DFT results

PBE run on Ge4C (space group C2/m) finished: volume = 19 Å³ per atom
LDA run on CoAg4 (space group P-1) finished: volume = 15 Å³ per atom
PET-OMAD-S (machine-learned potential) run on ZrWO5 (space group Pmn21) finished: volume = 14 Å³ per atom
r2SCAN+D3(BJ) run on In2TeP (space group Imma), pressure: 8 GPa finished: volume = 23 Å³ per atom
PET-OMat-S (machine-learned potential) run on GaBO3 (space group R-3c), using the InBO3 cell parameters finished: elastic constant C11 = 44.28 GPa, elastic constant C12 = 165.5 GPa, elastic constant C13 = -6.21 GPa, elastic constant C33 = 109.3 GPa, elastic constant C44 = 4.58 GPa
SCAN run on InGa7P5As3 (space group Cm) (remark: doubtful: it includes the strain energy of another functional's geometry) finished: formation energy = -0.4 eV per atom
PET-OMat-S (machine-learned potential) run on Ag3CuAu2Sn2 (space group Amm2) finished: bulk modulus = 83 GPa
PBEsol run on α-LiAlO2, -0.5% (0001) biaxial strain finished: lowest optical phonon at the zone centre (negative if imaginary) = 261.2 cm⁻¹, mean electronic relative permittivity = 3.105
Stillinger-Weber (force field) run on Hg2STe (space group P3m1), +1% biaxial strain in the (0001) plane finished: volume = 29 Å³ per atom
rev-vdW-DF2 run on NbW2ReS8 (space group Pmm2), under uniaxial strain of +1.6% in the [001] direction, other dimensions fixed finished: mean distance to the nearest neighbour = 2.418 Å, shortest distance from Re to its first shell of neighbours = 2.406 Å, longest distance from Re to its first shell of neighbours = 2.408 Å
PBE run on HfMoS4, 2D slab, using the WMoS4 cell parameters finished: density of states within about 0.2 eV of the Fermi level = 0.489 states/eV per atom
PBE run on Mg2CdSbCl3 (space group P4/mmm) finished: formation energy = -1.0 eV per atom
GW (G0W0@LDA) run on wurtzite AlN (space group P63mc), +2% biaxial strain in the (0001) plane finished: computed smallest direct gap = 5.452 eV [observed: unstrained AlN (P63mc): band gap = 6.02 eV]
MACE-MPA-0+D3(BJ) (machine-learned potential) run on PbSiCl6 (space group C2) finished: lowest optical phonon at the zone centre (negative if imaginary) = -42.34 cm⁻¹
GFN1-xTB (tight binding) run on WSSe (space group P-6m2), -3% (0001) biaxial strain, out-of-plane dimension fixed finished: mean electron effective mass = 0.49 electron masses
SevenNet-l3i5 (machine-learned potential) run on Be5Fe2Al4 (space group C2/m), -2.4% biaxial strain in the (001) plane finished: volume = 11 Å³ per atom
PBEsol run on NaAgSc2S4 (space group C2/m), at 1 GPa finished: lattice constant a = 14.40 Å, lattice constant b = 3.660 Å, lattice constant c = 6.327 Å, density = 3.869 g/cm³, mean distance to the nearest neighbour = 2.589 Å
LDA run on D022 TaPd3 finished: density of states within about 0.4 eV of the Fermi level = 0.413 states/eV per atom
PBEsol run on Ti2Ru3RhAl2 (space group P4/mmm) finished: volume = 14 Å³ per atom
PBEsol run on δ-TiH2, -2.4% [111] uniaxial strain finished: volume = 7 Å³ per atom [observed: unstrained TiH2 (Fm-3m): volume = 7.25 Å³/atom (diffraction)]
PBEsol run on TiZr2TaSi4 (space group Pmm2) finished: volume = 16 Å³ per atom
PBEsol run on NiAs-type NiSb, P63/mmc starting geometry finished: volume = 17 Å³ per atom [observed: volume = 17.22 Å³/atom (diffraction)]
PBE run on BaCd2P2 (space group P-3m1) finished: lowest optical phonon at the zone centre (negative if imaginary) = 67.29 cm⁻¹
SevenNet-l3i5 (machine-learned potential) run on SnSiGe (space group Cm), +1.6% (100) biaxial strain finished: volume = 26 Å³ per atom